First-principles data

With GGA-PBE, we obtain for cubic gold (Fm-3m, No. 225) a bulk modulus of 142 GPa. In the lab, it shows a bulk modulus of 180 GPa (fcc). Calculations on monoclinic Au₂ZnSnSe₄ (C2, No. 5) with PET-OMAD-S (machine-learned potential) yield a volume of 25.5 Å³ per atom. With r²SCAN, we obtain for monoclinic SnSSe (C2, No. 5) (C2 configuration) a calculated band gap of 1.89 eV. Experimentally, SnSSe (alloy, P-3m1) has a band gap of 1.59 eV (nanostructure, diffuse reflectance). With MACE-MPA-0 (machine-learned potential), we obtain for orthorhombic Si₂CGe (Pmn2₁, No. 31) (remark: doubtful: it relaxed to a cell whose proportions differ from the given one's by over 8%) a volume of 14.7 Å³ per atom. With HSE06@PBE, we obtain for triclinic ordered InSe₀.₂₅S₀.₇₅ (P1, No. 1) (under biaxial strain of +1.5% in the (001) plane) a calculated smallest direct gap of 2.142 eV. With GGA-PBE, we obtain for 3R-MoSSe (R3m) (remark: doubtful: it includes the strain energy of another functional's geometry) a formation energy of -0.74 eV per atom. With mBJ, we obtain for trigonal ordered CdSe₀.₅Te₀.₅ (P3m1, No. 156) (under biaxial strain of +1.5% in the (0001) plane) a calculated band gap of 1.40 eV. Calculations on RhTe2 (Pnnm) (+1% uniaxial strain along [010]) with GGA-PBEsol (remark: doubtful: the average over energy may be far from the value at the Fermi level itself, and can even change the other way) yield a density of states within about 0.2 eV of the Fermi level of 0.737 states/eV per atom. With r²SCAN+rVV10, we obtain for orthorhombic Ru₃Ir (Imm2, No. 44) (under biaxial strain of -1.6% in the (100) plane) a density of states within about 0.2 eV of the Fermi level of 0.729 states/eV per atom and a mean Fermi velocity of 6.503 10⁵ m/s. With GGA-PBEsol, we obtain for double perovskite Ba₂LuSbO₆ (remark: doubtful) a density of 7.679 g/cm³. Calculations on hexagonal dicobalt germanide with GGA-PBEsol yield a formation energy of -0.17 eV per atom. Calculations on trigonal Sn₄C₉Si₃ (P3m1, No. 156) (pressurized to 2 GPa) with GGA-PBE yield a density of states within about 0.4 eV of the Fermi level of 0.168 states/eV per atom. Calculations on monoclinic Pt₃RuSiGe₃ (Pm, No. 6) with GGA-PBEsol yield a formation energy of -0.55 eV per atom. With GGA-PBEsol, we obtain for Mn4SnN4 (P-43m) (remark: doubtful) a volume of 12.5 Å³ per atom. Calculations on WC (R3m) (-3.6% biaxial strain in the (0001) plane, other dimensions held) with DFT-LDA yield a calculated band gap of 0.00 eV. As measured, unstrained WC (P-6m2) has a band gap of 0 eV (a metal, no gap). Calculations on cubic chromium (Im-3m, No. 229) with r²SCAN yield a density of states within about 0.2 eV of the Fermi level of 0.614 states/eV per atom, a mean Fermi velocity of 5.709 10⁵ m/s, a shear modulus (Hill average) of 131.9 GPa, a Young's modulus (Hill average) of 342.9 GPa, an elastic constant C11 of 554.7 GPa and an elastic constant C12 of 150.1 GPa. Experimentally, it has a shear modulus of 115 GPa (handbook value), a Young's modulus of 279 GPa (bcc), a C11 of 346 GPa (single crystal) and a C12 of 67.8 GPa (single crystal, 300 K).